First-principles data

Formula & Space group & Case & Theory & Calculated min. direct gap [eV] & measured \\
\hline
β-tin(IV) nitride(0001) surface & - & 8.6 Å thick & r²SCAN & 0.318 & bulk Sn3N4 (Fd-3m): band gap = 1.6 eV (powder, soft X-ray absorption and emission spectroscopy) \\
ZrSSe & P3m1 & sheet, 3 layers & SCAN & 1.455 & - \\
zinc-blende ZnS(110) surface & F$\bar{4}$3m & 3.8 Å thick & HSE06@PBE & 3.942 & bulk ZnS (β, F-43m): band gap = 3.66 eV \\
ZnSnSb2 & I-42d & (110) surface, 8.9 Å film & HSE & 1.153 & bulk ZnSnSb2 (I-42d): band gap = 0.4 eV \\
rock-salt zinc(II) oxide(110) surface & Fm$\bar{3}$m & 12.1 Å thick & PBEsol+D3(BJ) & 0.202 & bulk ZnO (wurtzite, P63mc): band gap = 3.2 eV \\
boron nitride (BN) & P$\bar{6}$m2 & free-standing 2D crystal, 2 layers thick & HSE & 5.913 & BN (hexagonal (h-BN), P63/mmc): smallest direct gap = 6.4 eV (film, 300 K, photocurrent spectroscopy) \\
MgCdZn3Se5 & R3m & (11-20) surface, 8.2 Å film & GGA-PBEsol & 1.945 & - \\
CdBiO$_{2}$Br(010) surface & P2$_{1}$/m & 4.2 Å thick & HSE & 4.135 & - \\
hexagonal lithium peroxide & - & - & HSE06@PBE & 4.226 & optical gap = 3.0 eV (powder, 295 K, UV/Vis diffuse reflectance) \\
YSc$_{2}$In$_{2}$N$_{5}$(010) surface & Imm2 & 4.7 Å thick & GGA-PBE & 1.308 & - \\
Pb$_{2}$SSe(110) surface & P4mm & 12.3 Å thick & HSE06@PBE & 1.668 & bulk PbS0.5Se0.5 (alloy, Fm-3m): band gap = 0.33 eV (300 K) \\
mercuric sulfate (HgSO$_{4}$) & Pmn2$_{1}$ & (100) slab, 9.8 Å thick & GGA-PBEsol & 1.883 & - \\
Cd$_{4}$S$_{2}$SeTe(010) surface & Cm & 8.6 Å thick & HSE06@PBE & 2.279 & - \\
SiH & P$\bar{3}$m1 & free-standing 2D crystal, thickness 1 layer & HSE06@PBE & 3.203 & - \\
rhombohedral indium monoselenide & - & free-standing 2D crystal, 3 layers thick & HSE06@PBE & 1.463 & bulk InSe (rhombohedral, R3m): smallest direct gap = 1.35 eV \\
Ge4Si & C2/m & (001) surface, 5.5 Å film, hydrogen-capped & HSE06@PBE & 2.757 & Si0.2Ge0.8 (hexagonal (lonsdaleite, 2H) random alloy, P63/mmc): band gap = 0.57 eV (nanostructure, 4 K, photoluminescence) \\